Computed values

DFT-PBEsol predicts that AgP$_{2}$BiSe$_{6}$ in P2$_{1}$ has a directionally averaged hole effective mass (harmonic mean) of 2.349 m_0.
AM05 predicts that Ti$_{3}$Ta$_{2}$NbC$_{6}$ in P2/m (remark: doubtful: it includes the strain energy of another functional's geometry) has an excess enthalpy over a mechanical mixture of P2/m TiTaC$_{2}$ and P2/m TiNbC$_{2}$ of -1.259 meV per atom.
rev-vdW-DF2 predicts that the (100) surface of Cd$_{5}$S$_{2}$Se$_{2}$Te in Imm2 (6.4 Å film) (remark: doubtful: it includes the strain energy of another functional's geometry) has a γ$_{surf}$ of 0.4 J m⁻².
DFT-PBE predicts that the (11-20) surface of Li2TaNbO6 in R-3 (10.3 Å film) has a conduction band minimum below the vacuum level of 3.9 eV.
RPBE gives corundum V$_{2}$O$_{3}$ in R$\bar{3}$c a largest local spin magnetic moment μ$_{spin}$ of 1.056 μB. In experiments on it, the ordered moment is 1.2 μB (for V).
PBE+D3 predicts that the (0001) surface of InGaO3 in R-3 (9.4 Å film) (remark: doubtful: it includes the strain energy of another functional's geometry) has a γ$_{surf}$ of 1.5 J m⁻².
HSEsol predicts that $\mathrm{Ta_{Mo}}$ in a sheet of MoSSe (1 in 12) has a computed largest eigenvalue gap in the neighborhood of the Fermi level of 1.326 eV, a computed HOMO-LUMO gap of 0.375 eV, a net μ$_{spin}$ per cell of 1 μB and a largest local spin magnetic moment μ$_{spin}$ of 0.108 μB.
LDA+SOC predicts that a film with its surfaces parallel to the (0001) planes of Mg$_{3}$Au (about 8 Å thick, with In for the outermost Mg) has a computed band gap of 0.0 eV.
DFT-PBEsol predicts that Ta$_{2}$NbW$_{3}$C$_{5}$ in P1 has a DOS near E$_{F}$ (about ±0.4 eV) of 0.387 states/eV per atom and an excess enthalpy over a mechanical mixture of Cm Nb$_{3}$W$_{3}$C$_{5}$ and Cm Ta$_{3}$W$_{3}$C$_{5}$ of -1.932 meV per atom.
DFT-PBEsol predicts that KMgP in Cmme (under -4.5% of biaxial strain in the (110) plane (on the ordered crystal's own axes)) has a cell parameter a of 5.970 Å, a unit-cell parameter b of 6.385 Å and a c-axis length of 7.185 Å.
DFT-PBE predicts that SrCaHfRuO$_{6}$ in I$\bar{4}$ has a computed band gap of 0.0 eV.
r²SCANh gives ordered Ga$_{0.5}$Al$_{0.5}$N in R3m a computed largest eigenvalue gap in the neighborhood of the Fermi level of 3.955 eV and a computed HOMO-LUMO gap of 3.955 eV.
DFT-PBE predicts that PdPtCo2O4 in P2/m has a cell parameter a of 4.952 Å, a unit-cell parameter b of 2.855 Å, a c-axis length of 6.191 Å, a mass per unit volume of 9.517 g/cc, an average nearest-neighbor distance ⟨d$_{NN}$⟩ of 1.937 Å and an average nearest-neighbor distance around Pd (CN = 2) of 2.022 Å.
PBE+D3 predicts that AsF5 in I4/m has a V/N of 14 Å^3/atom. Experiment gives AsF5 (P63/mmc) a volume of 15.42 Å³/atom (diffraction).
PET-MAD-S 1.6 (machine-learned potential) predicts that Na substituting for Ag in AgAuF4 in I4/mcm (1 in 4) has a substitution energy E$_{sub}$ of -3.8 eV.
SevenNet-0+D3(BJ) (machine-learned potential) predicts that Se substituting for Br (3-fold site) in orthorhombic BaBr2 in Pnma (1 in 16) has a substitution energy E$_{sub}$ of 2.3 eV.
PBE+D3(BJ) gives neutral $\mathrm{Sb_{Te}}$ (next to 3 Bi) in BiSbTe$_{3}$ in R3m (35-atom cell, from the pure elements) (remark: doubtful) a defect formation enthalpy ΔH$_{f}$ of 0.7 eV.
r²SCAN+rVV10 predicts that neutral $\mathrm{V_{Nb}}$ (site 2 of 2) in HfTaNb$_{2}$N$_{4}$ in P3m1 (32-atom cell) has a DOS near E$_{F}$ (about ±0.4 eV) of 0.270 states/eV per atom.
DFT-PBE predicts that $\mathrm{Ga_{Ti}}$ in HfTiSe$_{2}$Te$_{2}$ in P3m1 (1 in 4) has a DOS near E$_{F}$ (about ±0.4 eV) of 0.281 states/eV per atom.
DFT-PBEsol predicts that a (100) film of Mg2Ge3O8 (about 10 Å thick (on the ordered crystal's own axes), with Sn for the outermost Mg) has an ionization potential (IP) of 6.1 eV.
MACE-MPA-0 (machine-learned potential) predicts that NiCuAl2 in P4/mmm has a V/N of 12 Å^3/atom.
vdW-DF-C09 predicts that chalcopyrite CuGaSe$_{2}$ (remark: doubtful: the gap is so narrow that the bands may be crossed or inverted) has a computed band gap of 0.1 eV. Experiment gives it a band gap of 1.7 eV (chalcopyrite).
r²SCAN+SOC predicts that ordered PtGe$_{0.5}$Si$_{0.5}$ in Pmc2$_{1}$ has a DOS near E$_{F}$ (about ±0.2 eV) of 0.240 states/eV per atom.
PET-OMat-S+D3(BJ) (machine-learned potential) gives $\mathrm{S_{Se}}$ (4-fold site) in K$_{3}$SbSe$_{4}$ in R3c (1 in 16) a substitution energy E$_{sub}$ of -0.3 eV.